Computed values

compound  space group  system  functional  result  experimental value
Sc4SbTe3  Pm-3m  -  r²SCAN  volume 25.4 Å^3/atom  -
BaPdS2  Cmcm  (110) surface  r²SCAN+rVV10  specific surface energy 0.53 J m-2  -
dolomite-type MnSn(BO3)2  -  -  r²SCAN+U  total magnetic moment per atom 0.00 μB per atom  saturation moment per atom 0.502 μB (powder, in a saturating field, 1.8 K, saturation magnetization in fields up to 14 T)
Cu2ZnTiTe4  I-4  -  r²SCAN  ΔEf -0.39 eV/atom  -